DFT results

In experiments on unstrained RbH (Fm-3m), the optical gap is 4.91 eV (at an unstated temperature, by optical transmission). LDA predicts that rock-salt RbH (space group Fm-3m) (-2% biaxial strain in the (001) plane) has a calculated electronic band gap of 2.5 eV. PBE gives Ge3Si5 (space group Cm) (at 2 GPa) a calculated electronic band gap of 0.4 eV. AM05 predicts that Cu2 In1 O4 Y1 (space group P-3m1, no. 164) has a calculated electronic band gap of 0.6 eV. LDA predicts that Nb2 S5 (space group Cmmm, no. 65) has a calculated electronic band gap of 0.0 eV. PW91 gives γ′-tetranickel nitride a calculated electronic band gap of 0.0 eV. PBE0@PBE predicts that O6 Si2 Zr1 (space group C2, no. 5) has a calculated electronic band gap of 7.8 eV. Measurements on Mg1 O3 Zn2 (alloy, P63mc) find a band gap of 3.99 eV (film, optical transmission). HSE06@PBE gives Mg1 O3 Zn2 (space group Cmc21, no. 36) (uniaxial [010] strain of -1.6%) a calculated electronic band gap of 3.1 eV. PW91 gives MnCuAl2 (space group P4/mmm) a calculated electronic band gap of 0.0 eV. HSE06@PBE predicts that La2YLuO6 (space group P3m1) (P3m1 order with 20% unlike pairs) (remark: doubtful) has a calculated electronic band gap of 5.6 eV. HSE06 predicts that Cu1 K1 O1 (space group F-43m, no. 216) has a calculated electronic band gap of 0.9 eV. PBEsol gives cubic Laves phase LuFe2 (ferromagnetic (001) sheets with alternating magnetization) a calculated electronic band gap of 0.0 eV. As measured, ZnO (F-43m) has a band gap of 3.27 eV (zinc blende). GW (G0W0 from PBE) predicts that zinc-blende ZnO has a calculated electronic band gap of 1.7 eV.